## silver gallium aluminum selenide (Ag2GaAlSe4) in I-4
r²SCAN results
V/N: 24.7 A^3/atom

## SrNi2Cu3 intermetallic in P6/mmm
GGA-PBEsol results
V/N: 14.5 A^3/atom

## Ca4P2ClBr in P2/m, on the lattice of Sr4P2ClBr
GAM results
remark: without LO-TO splitting
maximum zone-center phonon frequency (no LO-TO splitting): 253 1/cm

## Ca4SSe3 in Cmmm
GGA-PBEsol results
remark: without LO-TO splitting
maximum zone-center phonon frequency (no LO-TO splitting): 266 1/cm

## yttrium indium hydride (YInH6) in R-3m
HSE results
remark: doubtful: it includes the strain energy of another functional's geometry
formation energy per atom: 0.12 eV atom⁻¹

## TiVRu2Si4 in P4/mmm
PET-OMat-S (machine-learned potential) results
elastic tensor component C44: 48.73 GPa
Poisson's ratio (Voigt–Reuss–Hill average): 0.385
longitudinal acoustic velocity (polycrystalline average): 6.106 km/s
shear sound speed (polycrystalline): 2.638 km/s
elastic Debye temperature θD: 374.9 K

## RuAl2 in I4/mmm, +2.25% uniaxial strain along [001], other dimensions held
N12 results
lowest ω_opt(Γ) (< 0 if imaginary): 225.2 1/cm

## WRuAg2 intermetallic in I-4m2
GGA-PBEsol results
lowest ω_opt(Γ) (< 0 if imaginary): 95.68 1/cm

## RuHfIBr5 in Cm
rVV10 results
remark: doubtful
average electron effective mass: 1.01 m_0

## copper silver aluminum oxide (Cu2AgAl3O6) in C2/m
GGA-PBEsol results
B0: 177 GPa

## H5NF2 in Imm2
vdW-DF3-opt1 results
calculated band-gap energy: 6.54 eV

## calcium rhodium zinc boride (CaRh2Zn2B) in P4/mmm
PET-OMat-S (machine-learned potential) results
elastic tensor component C44: 38.66 GPa
Poisson's ratio (Voigt–Reuss–Hill average): 0.270
longitudinal acoustic velocity (polycrystalline average): 5.332 km/s
shear sound speed (polycrystalline): 2.993 km/s
elastic Debye temperature θD: 391.7 K

## RbAgSeTe2 in C2/c
vdW-DF3-opt2 results
remark: doubtful: it includes the strain energy of another functional's geometry
formation energy per atom: -0.37 eV atom⁻¹

## NbNi4Ga intermetallic in P-1
r²SCAN results
remark: doubtful: the average over energy may be far from the value at the Fermi level itself, and can even change the other way
near-Fermi-level density of states (DOS, window half-width ≈ 0.4 eV): 0.654 states/eV per atom

## KRhF6 in R-3, at 10 GPa
PET-OMat-S (machine-learned potential) results
remark: without LO-TO splitting
maximum zone-center phonon frequency (no LO-TO splitting): 641 1/cm

## calcium gallium tantalum oxide (CaGaTaO5) in C2/c
r²SCAN results
V/N: 13.0 A^3/atom

## strontium lead sulfide (Sr2PbS4) in P21/m
HSE results
lowest ω_opt(Γ) (< 0 if imaginary): -79.65 1/cm

## SnGe3O4 in P1, biaxially strained by +0.75% in the (001) plane
r2SCAN+rVV10 results
energy relative to the unstrained structure: 0.399 meV per atom
average in-plane stress (σxx + σyy)/2 (tensile > 0): 0.514 GPa

## Al2BaPo4 in I422
HSE results
hole conductivity effective mass (directional harmonic mean): 0.239 m_0

## Na3TeF in Pm-3m, at p = 4 GPa
HSE results
calculated band-gap energy: 3.71 eV

## titanium tungsten phosphide (TiWP) in Pmmn
GGA-PBEsol results
lowest ω_opt(Γ) (< 0 if imaginary): 74.85 1/cm
EPC constant λ: 0.712
electron mean free path at room temperature: 2.640 nm

## AlLaCN2O2 in P3m1
vdW-DF3-opt1 results
average electron effective mass: 1.27 m_0

## gallium niobium oxide (GaNbO4) in I-4
GGA-PBEsol results
V/N: 24.9 A^3/atom
experiment: GaNbO4 (C2): volume = 12.59 Å³/atom (diffraction)

## CdZnSeTe in R3m
r²SCAN results
ω_max(Γ) of the simulation cell: 187.9 1/cm